Calculated properties

[HSE06 hybrid DFT] Sn2GeSi2 (R-3m), +0.8% biaxial strain in the (0001) plane (remark: doubtful): computed Eg = 0.30 eV
[vdW-DF-C09] Na3AlAs2 (sodium aluminum arsenide) (Ibam, no. 72): computed Eg = 1.06 eV
[AM05] AsBaGe2PRu4Sr (Amm2, no. 38): N(E) within ~0.4 eV of EF = 0.482 states/eV per atom
[r2SCAN meta-GGA] Cd3Mg2Te5 (cadmium magnesium telluride) (I-4m2, no. 119): computed Eg = 1.81 eV [experimental value: Cd0.6Mg0.4Te (alloy, F-43m): band gap 2.35 eV (film, 5 K)]